Calculated properties

According to PET-MAD-S 1.6 (machine-learned potential), Sc₃In₂N₅ (scandium indium nitride) (space group Immm) (-1.5% biaxial strain in the (100) plane) has a volume of 12 Å³ per atom.

At the DFT-PBEsol level, MnTe (manganese telluride) (space group P4₂/mnm) (remark: not the ground state) shows a volume of 32 Å³ per atom. Measurements on MnTe (P63/mmc) find a volume of 25.20 Å³/atom (diffraction).

At the DFT-r2SCAN level, Pd2Zn3 (space group P-3m1) (+2% biaxial strain in the (0001) plane) shows a strain normal to the (0001) plane of -1.319 %.

According to DFT-PBEsol, Hg2GeTe4 (space group I-4) (-3% biaxial strain in the (100) plane) has an energy relative to the unstrained cell of 7.862 meV/atom and a mean in-plane stress, positive in tension of -1.377 GPa.